GGA-PBE predicts that HfW<sub>2</sub>Ta<sub>3</sub>N<sub>6</sub> (hafnium tungsten tantalum nitride) in Pmm2 has a crystal density of 15.10 g/cm3, a nearest-neighbor distance averaged over all atoms of 2.197 angstrom, an a-axis length of 3.054 angstrom, a cell parameter along the b axis of 4.336 angstrom, a unit-cell parameter c of 9.743 angstrom and an average distance from the W site to its 6 nearest neighbors of 2.221 angstrom.

PBE+D3(BJ) gives WNbS<sub>3</sub>Se in P3m1 a crystal density of 6.737 g/cm3, a nearest-neighbor distance averaged over all atoms of 2.457 angstrom, an a-axis length of 3.258 angstrom, a unit-cell parameter c of 12.12 angstrom and an average distance from the Nb site to its 6 nearest neighbors of 2.456 angstrom.

As measured, unstrained InP (sphalerite, F-43m) has a density of 4.83 g/cm³. GGA-PBE predicts that zinc-blende InP in F-43m (-1% biaxial strain in the (001) plane) has a crystal density of 4.622 g/cm3, a nearest-neighbor distance averaged over all atoms of 2.572 angstrom, a minimum distance from In to its nearest neighbors of 2.572 angstrom, a longest In–X distance (X = first-shell neighbor) of 2.572 angstrom and a strain perpendicular to the (001) plane of 1.044 %.

In the lab, InS (orthorhombic, Pnnm) shows a density of 5.2 g/cm³ (298 K). GGA-PBE gives InS (indium sulfide) in Fm-3m a crystal density of 5.318 g/cm3, a nearest-neighbor distance averaged over all atoms of 2.841 angstrom, an a-axis length of 5.682 angstrom and an average distance from the S site to its 6 nearest neighbors of 2.841 angstrom.

GGA-PBE gives B<sub>3</sub>As<sub>2</sub>Sb in Cc a crystal density of 5.481 g/cm3, a nearest-neighbor distance averaged over all atoms of 2.112 angstrom, an a-axis length of 6.087 angstrom, a cell parameter along the b axis of 10.55 angstrom, a unit-cell parameter c of 6.079 angstrom and a conventional unit cell angle β of 109.3 °.

GGA-PBEsol gives intermetallic BaTiGa<sub>4</sub> in P6/mmm a crystal density of 6.093 g/cm3 and an average distance from the Ba site to its 12 nearest neighbors of 3.484 angstrom.

GGA-PBEsol predicts that intermetallic CoNi<sub>2</sub>Al<sub>3</sub> in C2/m has a crystal density of 6.142 g/cm3 and a nearest-neighbor distance averaged over all atoms of 2.452 angstrom.

GGA-PBEsol gives Zr<sub>2</sub>CN in P4/mmm a crystal density of 7.050 g/cm3, a nearest-neighbor distance averaged over all atoms of 2.306 angstrom, an a-axis length of 3.263 angstrom, a unit-cell parameter c of 4.611 angstrom and an average distance from the Zr site to its 6 nearest neighbors of 2.307 angstrom.

GGA-PBE gives HfZrSnO₆ in P3m1, #156 a crystal density of 8.031 g/cm3, a nearest-neighbor distance averaged over all atoms of 2.200 angstrom, an a-axis length of 3.575 angstrom, a unit-cell parameter c of 9.047 angstrom and an average distance from the Sn site to its 8 nearest neighbors of 2.221 angstrom.

GGA-PBEsol predicts that Al2SbP in Ima2 has a crystal density of 3.488 g/cm3, a nearest-neighbor distance averaged over all atoms of 2.455 angstrom, an a-axis length of 8.218 angstrom, a cell parameter along the b axis of 8.238 angstrom and a unit-cell parameter c of 11.63 angstrom.

PBE+D3(BJ) gives WReSe<sub>4</sub> (tungsten rhenium selenide) in P-6m2 a crystal density of 9.747 g/cm3, a nearest-neighbor distance averaged over all atoms of 2.529 angstrom, an a-axis length of 3.258 angstrom, a unit-cell parameter c of 12.71 angstrom and an average distance from the W site to its 6 nearest neighbors of 2.532 angstrom.

Measurements on SrNbO3 (Pm-3m) find a = 4.02 Å (cubic perovskite). GGA-PBE gives cubic perovskite SrNbO<sub>3</sub> in Pm-3m a crystal density of 5.689 g/cm3, a nearest-neighbor distance averaged over all atoms of 2.196 angstrom, an a-axis length of 4.056 angstrom and an average distance from the Nb site to its 6 nearest neighbors of 2.028 angstrom.

GGA-PBE predicts that AuAsSn2O6 in Pmm2 has a crystal density of 7.354 g/cm3, a nearest-neighbor distance averaged over all atoms of 2.055 angstrom, an a-axis length of 3.984 angstrom, a cell parameter along the b axis of 8.439 angstrom, a unit-cell parameter c of 4.066 angstrom and an average distance from the As site to its 2 nearest neighbors of 1.889 angstrom.

GGA-PBE predicts that ordered Hg<sub>0.5</sub>Zn<sub>0.5</sub>S<sub>0.75</sub>Se<sub>0.25</sub> in Pm has a crystal density of 6.048 g/cm3, a nearest-neighbor distance averaged over all atoms of 2.451 angstrom, an a-axis length of 6.787 angstrom, a cell parameter along the b axis of 4.064 angstrom, a unit-cell parameter c of 7.039 angstrom and a conventional unit cell angle β of 90.03 °.

GGA-PBEsol gives EuZrO₂S in P4/mmm, #123 a crystal density of 5.932 g/cm3, a nearest-neighbor distance averaged over all atoms of 2.322 angstrom, an a-axis length of 4.105 angstrom, a unit-cell parameter c of 5.104 angstrom and an average distance from the Zr site to its 4 nearest neighbors of 2.053 angstrom.

LDA gives Ag<sub>2</sub>BiPO<sub>6</sub> in R3 a crystal density of 7.555 g/cm3, a nearest-neighbor distance averaged over all atoms of 1.873 angstrom, an a-axis length of 5.252 angstrom, a unit-cell parameter c of 15.23 angstrom and an average distance from the P site to its 6 nearest neighbors of 1.732 angstrom.

Measurements on NbN (P63/mmc) find a = 2.97, c = 5.55 Å (δ'). Measurements on NbN (cubic, Fm-3m) find a density of 8.47 g/cm³ (298 K). r²SCAN gives δ′-NbN in P63/mmc (started as NiAs type) a crystal density of 8.191 g/cm3, a nearest-neighbor distance averaged over all atoms of 2.234 angstrom, an a-axis length of 2.925 angstrom, a unit-cell parameter c of 5.849 angstrom and a d<sub>min</sub>(Nb–any atom) of 2.234 angstrom.

GGA-PBE gives In<sub>4</sub>B<sub>3</sub>P<sub>7</sub> in R3m a crystal density of 4.260 g/cm3, a nearest-neighbor distance averaged over all atoms of 2.214 angstrom, an a-axis length of 3.776 angstrom, a unit-cell parameter c of 67.11 angstrom and an average distance from the B site to its 4 nearest neighbors of 2.182 angstrom.

GGA-PBEsol predicts that VRu2NiSi4 in Pm has a crystal density of 6.760 g/cm3, a nearest-neighbor distance averaged over all atoms of 2.369 angstrom, an a-axis length of 5.616 angstrom, a cell parameter along the b axis of 2.955 angstrom, a unit-cell parameter c of 6.279 angstrom and a conventional unit cell angle β of 90.94 °.

rVV10 predicts that MoReS4 in P-6m2 has a crystal density of 6.138 g/cm3, a nearest-neighbor distance averaged over all atoms of 2.431 angstrom, an a-axis length of 3.240 angstrom, a unit-cell parameter c of 12.21 angstrom and an average distance from the S site to its 3 nearest neighbors of 2.431 angstrom.

GGA-PBEsol gives FeIr2Ni in P-6m2 a crystal density of 16.59 g/cm3, a nearest-neighbor distance averaged over all atoms of 2.546 angstrom, an a-axis length of 2.655 angstrom, a unit-cell parameter c of 8.180 angstrom and an average distance from the Ir site to its 12 nearest neighbors of 2.606 angstrom.

rev-vdW-DF2 gives Mn<sub>2</sub>SbBr in R3m a crystal density of 5.756 g/cm3, a nearest-neighbor distance averaged over all atoms of 2.543 angstrom, an a-axis length of 3.723 angstrom, a unit-cell parameter c of 22.46 angstrom and an average distance from the Sb site to its 4 nearest neighbors of 2.661 angstrom.

GGA-PBE gives intermetallic CoCu in P-6m2 a crystal density of 8.858 g/cm3, a nearest-neighbor distance averaged over all atoms of 2.494 angstrom, an a-axis length of 2.494 angstrom, a unit-cell parameter c of 4.264 angstrom and an average distance from the Cu site to its 12 nearest neighbors of 2.533 angstrom.

In experiments on unstrained CaF2 (fluorite, Fm-3m), the density is 3190 kg/m³ (298 K). GGA-PBE predicts that cubic CaF<sub>2</sub> (biaxially strained by -1% in the (001) plane) has a crystal density of 3.139 g/cm3, a nearest-neighbor distance averaged over all atoms of 2.376 angstrom, a minimum distance from Ca to its nearest neighbors of 2.376 angstrom, a longest Ca–X distance (X = first-shell neighbor) of 2.376 angstrom and a strain perpendicular to the (001) plane of 0.535 %.

GGA-PBE gives PbTiN<sub>2</sub> (lead titanium nitride) in R-3m a crystal density of 8.867 g/cm3, a nearest-neighbor distance averaged over all atoms of 2.267 angstrom, an a-axis length of 3.196 angstrom, a unit-cell parameter c of 17.98 angstrom and an average distance from the Pb site to its 6 nearest neighbors of 2.668 angstrom.

In the lab, unstrained WO3 (P21/c) shows a density of 7.16 g/cm³ (crystalline, approximate). r²SCAN predicts that cubic WO<sub>3</sub> (biaxially strained by +0.8% in the (001) plane) has a crystal density of 6.871 g/cm3, a nearest-neighbor distance averaged over all atoms of 1.910 angstrom, a minimum distance from W to its nearest neighbors of 1.901 angstrom, a longest W–X distance (X = first-shell neighbor) of 1.919 angstrom and a strain perpendicular to the (001) plane of -0.125 %.

GGA-PBEsol predicts that ordered Mg<sub>0.25</sub>Hg<sub>0.5</sub>Zn<sub>0.25</sub>Se in Pmm2 has a crystal density of 6.310 g/cm3, a nearest-neighbor distance averaged over all atoms of 2.561 angstrom, an a-axis length of 4.205 angstrom, a cell parameter along the b axis of 4.217 angstrom, a unit-cell parameter c of 11.97 angstrom and an average distance from the Se site to its 4 nearest neighbors of 2.585 angstrom.

GGA-PBEsol predicts that CdMnS<sub>2</sub> (cadmium manganese sulfide) in P3m1 (remark: not the ground state) has a crystal density of 4.188 g/cm3, a nearest-neighbor distance averaged over all atoms of 2.419 angstrom, an a-axis length of 4.031 angstrom, a unit-cell parameter c of 6.524 angstrom and an average distance from the S site to its 4 nearest neighbors of 2.463 angstrom.

rev-vdW-DF2 gives HfSiCSn in P3m1 a crystal density of 7.896 g/cm3, a nearest-neighbor distance averaged over all atoms of 2.323 angstrom, an a-axis length of 3.213 angstrom, a unit-cell parameter c of 23.81 angstrom and a d<sub>avg</sub> (Hf site to first-shell neighbours) of 2.821 angstrom.

PBE+D3(BJ) gives HgZnNCl in P3m1 a crystal density of 6.190 g/cm3, a nearest-neighbor distance averaged over all atoms of 2.140 angstrom, an a-axis length of 3.810 angstrom, a unit-cell parameter c of 6.731 angstrom and an average distance from the Hg site to its 3 nearest neighbors of 2.231 angstrom.

Experiment gives TlS (I4/mcm) a density of 7.61 g/cm³ (tetragonal) and a = 7.787, c = 6.807 Å (synthetic). LDA gives TlSe-type TlS a crystal density of 8.110 g/cm3, a nearest-neighbor distance averaged over all atoms of 2.728 angstrom, an a-axis length of 7.582 angstrom, a unit-cell parameter c of 6.736 angstrom and an average distance from the S site to its 2 nearest neighbors of 2.551 angstrom.

GGA-PBEsol gives TiOSe in F-43m a crystal density of 5.233 g/cm3, a nearest-neighbor distance averaged over all atoms of 2.451 angstrom, an a-axis length of 5.660 angstrom and an average distance from the Ti site to its 8 nearest neighbors of 2.451 angstrom.